{"compound": "InGa₃As₃P", "space_group": "Amm2", "method": "hybrid DFT (HSE06)", "calculated band gap [eV]": 1.0}
{"compound": "RuCuAl₄", "space_group": "R-3m", "system": "(11-20) slab, 8.2 Å thick", "method": "DFT (r2SCAN)", "work function [eV]": 4.5}
{"compound": "Co₂NiSi₆", "space_group": "Immm", "system": "(100) slab, 7.6 Å thick", "method": "DFT (LDA)", "work function [eV]": 5.2}
{"compound": "WMoO₆", "space_group": "P4mm", "system": "nitrogen atom occupying an oxygen lattice site (N_O) (next to 1 W), 16.7% N doping", "method": "DFT-PBEsol", "net spin moment of the cell [μB]": 1, "largest spin moment on one atom [μB]": 0.582}
{"compound": "NbRu₂Al", "space_group": "Fm-3m", "method": "r2SCAN+rVV10", "density of states within about 0.4 eV of the Fermi level [states/eV per atom]": 0.067}
{"compound": "SnSSe", "space_group": "Cm", "system": "2D form, N = 2 layers", "method": "PET-OMat-S+D3(BJ) (machine-learned potential)", "cleavage energy [J/m²]": 0.3}
{"compound": "In₃P₂As", "space_group": "Imm2", "system": "(010) slab, 19.2 Å thick", "method": "RPBE", "surface energy [J/m²]": 0.5}
{"compound": "TaWS₄", "space_group": "Pmma", "method": "PBE+D3(BJ)", "lattice constant a [Å]": 11.99, "lattice constant b [Å]": 3.232, "lattice constant c [Å]": 5.611, "density [g/cm³]": 7.531, "mean distance to the nearest neighbour [Å]": 2.423, "mean spacing of the layers [Å]": 5.996}
{"compound": "NbMo₂S₃Se₃", "space_group": "Cm", "system": "2D form, N = 2 layers", "method": "PBE+D3(BJ)", "mean distance to the nearest neighbour [Å]": 2.450, "height between the outermost atoms [Å]": 9.576, "mean spacing of the layers [Å]": 6.078}
{"compound": "α-CdSO₄", "method": "MACE-MPA-0 (machine-learned potential)", "volume [Å³ per atom]": 13, "expt.": "volume 12.12 Å³/atom (diffraction)"}
{"compound": "epsilon-Ti₂N", "space_group": "P4₂/mnm", "system": "(001) slab, 6.0 Å thick", "method": "DFT-PBE", "density of states within about 0.2 eV of the Fermi level [states/eV per atom]": 1.013}
{"compound": "MgCd2SeTe2", "space_group": "Cm", "system": "(010) surface, 9.0 Å film", "method": "HSE06@PBE", "electron affinity [eV]": 3.6}